{"formula": "HfZr4Se5Te5", "sg": "P3m1", "case": "+3% uniaxial strain along [1-100]", "xc": "r2SCAN+rVV10", "volume per atom [Å³/atom]": 28.8}
{"formula": "Cu2InAlS2Se2", "sg": "P1", "xc": "r²SCAN", "volume per atom [Å³/atom]": 21.3}
{"formula": "Ti3C2Si", "sg": "P6_3/mmc", "case": "+1% biaxial strain in the (10-10) plane", "xc": "GGA-PBEsol", "volume per atom [Å³/atom]": 11.9, "experiment": "unstrained Ti3C2Si (P63/mmc): volume 12.06 Å³/atom (diffraction)"}
{"formula": "Fe2Pt3Pd2", "sg": "C2/m", "xc": "r²SCAN", "volume per atom [Å³/atom]": 14.5}